DFT results

TiY2BaO6 (space group No. 193) was studied in DFT-r2SCAN, where its volume equals 18.0 Å^3/atom. chalcopyrite InLiSe2 (space group No. 122) was studied in DFT-HSE06, where its formation energy per atom equals -1.01 eV atom⁻¹. Within DFT-r2SCAN, K2Hg2O4 (space group No. 65) is found to have a shear modulus G of 12 GPa and a Young's modulus of elasticity of 33 GPa. Within DFT-r2SCAN, the Cs4OCNCl3 (110) surface (space group No. 107) is found to have an E_surf of 0.20 J/m². Within DFT-PBEsol, ZrN (space group No. 194) is found to have a bulk elastic modulus of 245 GPa. As measured, ZrN (Fm-3m) has a bulk modulus of 248 GPa. Within DFT-r2SCAN, CoVB4 (space group No. 10) is found to have a D_calc of 5.58 g/cc, an energy relative to competing phases of 89 meV per atom, a cohesive energy per atom of 6.10 eV atom⁻¹ and a density of states at the Fermi level of 0.31 per eV per atom. Within PBEsol+DMFT at 600 K with U = 7.2 eV, J = 0.88 eV and a fixed double counting, paramagnetic, NiFeLa2Si2 (space group No. 129) (u: 7.2, j: 0.88, double counting: fixed, kelvin: 600) is found to have a DMFT gap in the paramagnetic phase of 0.0 eV, an effective mass enhancement from dynamical mean-field theory of 1.40, a DMFT Sommerfeld coefficient per mole of formula units of 15.7 mJ/(mol K²), a largest PM-state long-lived site magnetic moment along one axis calculated with DMFT of 0.80 μB and a largest instantaneous local magnetic moment along one axis from DMFT of 1.97 μB. Within DFT-r2SCAN, ordered Ga0.6Al0.4N (space group No. 187) is found to have a magnetization M of 0.00 μ_B/atom.